First-principles data

compound & symmetry & system & functional & remark & result & observed \\
\hline
IrTi$_5$ & P4/mmm, no. 123 & - & GGA-PBEsol & - & density of states within about 0.2 eV of the Fermi energy 1.259 states/eV per atom; Hill shear modulus 62.50 GPa; Young's modulus E in the Hill approximation 163.6 GPa; energy relative to the C2/m phase 37.48 meV per atom; polycrystalline Poisson's ratio ν (Hill average) 0.309; v$_L$ (polycrystal) 5.476 km/s & - \\
Cs2IrF6 & Fm-3m & - & GGA-PBEsol & - & density of states within about 0.2 eV of the Fermi energy 0.908 states/eV per atom; spin polarization near E$_F$ -99.53 %; maximum site-projected spin moment 0.489 Bohr magnetons & - \\
Al$_2$Ni & Fm$\bar{3}$m, no. 225 & - & LDA & - & density of states within about 0.2 eV of the Fermi energy 0.419 states/eV per atom; ⟨v$_F$⟩ 9.138 10⁵ m/s; Hill shear modulus 58.24 GPa; Young's modulus E in the Hill approximation 151.6 GPa; elastic stiffness coefficient c$_{11}$ 209.9 GPa; elastic stiffness coefficient c$_{12}$ 86.08 GPa & - \\
tetragonal Nd$_2$CuO$_4$ & No. 139 & at 4.5 GPa & r2SCAN-L & - & density of states within about 0.2 eV of the Fermi energy 0.777 states/eV per atom; spin polarization near E$_F$ 89.33 %; maximum site-projected spin moment 2.685 Bohr magnetons & Nd2CuO4 (I4/mmm) at ambient pressure: ordered moment = 1.3 μB (for Nd, 0.4 K, neutron diffraction) \\
InFe$_2$U & Fm$\bar{3}$m, no. 225 & - & MS0 & doubtful & density of states within about 0.2 eV of the Fermi energy 1.409 states/eV per atom; ⟨v$_F$⟩ 2.095 10⁵ m/s; spin polarization near E$_F$ -42.70 %; maximum site-projected spin moment 1.986 Bohr magnetons & - \\
InPd$_2$Zr & P4/mmm, no. 123 & - & vdW-DF-cx & - & density of states within about 0.2 eV of the Fermi energy 0.599 states/eV per atom; ⟨v$_F$⟩ 3.821 10⁵ m/s; Hill shear modulus 36.40 GPa; Young's modulus E in the Hill approximation 99.94 GPa; elastic stiffness coefficient c$_{11}$ 160.2 GPa; elastic stiffness coefficient c$_{12}$ 129.5 GPa & - \\
Cu$_3$NiPd & C2/c, no. 15 & - & HSE12 & - & density of states within about 0.2 eV of the Fermi energy 0.283 states/eV per atom & - \\
BiY$_2$O$_2$ & I4/mmm, no. 139 & - & WC & - & density of states within about 0.2 eV of the Fermi energy 0.121 states/eV per atom & - \\
Ga$_2$Co$_2$Se$_5$ & P$\bar{3}$m1, no. 164 & - & optB88-vdW & doubtful & density of states within about 0.2 eV of the Fermi energy 0.374 states/eV per atom & - \\
Ir3Ge & Pm-3m & - & MS-B86bl & - & density of states within about 0.2 eV of the Fermi energy 0.958 states/eV per atom; ⟨v$_F$⟩ 2.869 10⁵ m/s & - \\
Ti$_5$Ta & P6/mmm, no. 191 & - & GGA-PBEsol & - & density of states within about 0.2 eV of the Fermi energy 1.145 states/eV per atom & - \\
AlGaTa$_6$ & P$\bar{6}$m2, no. 187 & constrained to the Zr$_6$GaAl lattice & v2-sregTM & - & density of states within about 0.2 eV of the Fermi energy 1.482 states/eV per atom & - \\
Fe$_3$Cr$_5$ & Cmmm, no. 65 & - & GGA-PBEsol & doubtful & density of states within about 0.2 eV of the Fermi energy 1.095 states/eV per atom; maximum site-projected spin moment 1.934 Bohr magnetons & - \\
La3SnN2 & I4/mmm & at 1 GPa & BEEF-vdW & - & density of states within about 0.2 eV of the Fermi energy 0.574 states/eV per atom & - \\
Fe2Rh5Pt & I4/mmm & - & optB86b-vdW & - & density of states within about 0.2 eV of the Fermi energy 0.981 states/eV per atom; spin polarization near E$_F$ 20.88 %; maximum site-projected spin moment 3.026 Bohr magnetons & - \\
Al$_2$CdMn & I4/mmm, no. 139 & - & HSE12s & not the ground state & density of states within about 0.2 eV of the Fermi energy 0.382 states/eV per atom; spin polarization near E$_F$ -20.10 %; maximum site-projected spin moment 4.552 Bohr magnetons & - \\
RuVHf$_2$ & P4/mmm, no. 123 & constrained to the Hf$_2$TaRu lattice & LDA & - & density of states within about 0.2 eV of the Fermi energy 1.321 states/eV per atom; ⟨v$_F$⟩ 3.093 10⁵ m/s & - \\
Hf$_3$B$_2$N & P$\bar{3}$m1, no. 164 & - & optPBE-vdW & - & density of states within about 0.2 eV of the Fermi energy 0.273 states/eV per atom & - \\
Ag4SnSb & P4mm & - & HSE06 & - & density of states within about 0.2 eV of the Fermi energy 0.296 states/eV per atom; Hill shear modulus 10.80 GPa; Young's modulus E in the Hill approximation 30.90 GPa; elastic stiffness coefficient c$_{11}$ 97.84 GPa; elastic stiffness coefficient c$_{12}$ 53.57 GPa; elastic stiffness coefficient c$_{13}$ 59.38 GPa & - \\
Ga$_5$Co$_2$Sr & Immm, no. 71 & - & TASK & - & density of states within about 0.2 eV of the Fermi energy 0.522 states/eV per atom & - \\
PbZn$_4$Au$_5$ & P4/mmm, no. 123 & - & GGA-PBEsol & - & density of states within about 0.2 eV of the Fermi energy 0.271 states/eV per atom & - \\
Mg3La3RuPd2 & P-62m & - & N12 & - & density of states within about 0.2 eV of the Fermi energy 0.776 states/eV per atom & - \\
Ag$_5$Pt$_3$ & R$\bar{3}$m, no. 166 & - & r²SCAN & doubtful & density of states within about 0.2 eV of the Fermi energy 0.342 states/eV per atom & - \\
Co$_2$LiSbSe$_4$ & I$\bar{4}$2m, no. 121 & under biaxial strain of -1.5% in the (001) plane & GGA-PBEsol & - & density of states within about 0.2 eV of the Fermi energy 0.817 states/eV per atom; strain-induced change in total energy 1.167 meV per atom; average in-plane stress (σ$_{xx}$ + σ$_{yy}$)/2 (tensile > 0) -0.580 GPa & - \\
Ir$_3$Ag$_2$Co$_2$ & Cm, no. 8 & under biaxial strain of +1.6% in the (001) plane & GGA-PBEsol & - & density of states within about 0.2 eV of the Fermi energy 1.152 states/eV per atom; spin polarization near E$_F$ -16.95 %; maximum site-projected spin moment 1.723 Bohr magnetons; strain-induced change in total energy 5.399 meV per atom; average in-plane stress (σ$_{xx}$ + σ$_{yy}$)/2 (tensile > 0) 3.690 GPa & - \\
TiSnTaS6 & R3 & +1.6% biaxial strain in the (0001) plane, other dimensions held & HSE06+D3(BJ) & - & density of states within about 0.2 eV of the Fermi energy 0.154 states/eV per atom; strain-induced change in total energy 5.623 meV per atom; average in-plane stress (σ$_{xx}$ + σ$_{yy}$)/2 (tensile > 0) 2.701 GPa & - \\
MoCo$_3$Nb$_2$ & R$\bar{3}$m, no. 166 & - & r²SCAN & - & density of states within about 0.2 eV of the Fermi energy 1.006 states/eV per atom & - \\
Cd$_5$S$_2$SeTe$_2$ & I4mm, no. 107 & - & mTASK & - & density of states within about 0.2 eV of the Fermi energy 0.100 states/eV per atom & - \\
hcp Al & - & -1.6% [0001] uniaxial strain & OFR2 & - & density of states within about 0.2 eV of the Fermi energy 0.414 states/eV per atom; ⟨v$_F$⟩ 14.30 10⁵ m/s & - \\
Al$_3$Pd$_4$La$_2$Si & P$\bar{4}$m2, no. 115 & - & r2SCAN+SOC & doubtful & density of states within about 0.2 eV of the Fermi energy 0.577 states/eV per atom & - \\
Ta$_2$La$_2$C$_3$ & C2/m, no. 12 & - & GGA-PBEsol & - & density of states within about 0.2 eV of the Fermi energy 0.688 states/eV per atom & - \\
Pd$_2$V & Immm, no. 71 & - & r²SCAN & - & density of states within about 0.2 eV of the Fermi energy 0.806 states/eV per atom; ⟨v$_F$⟩ 4.156 10⁵ m/s & - \\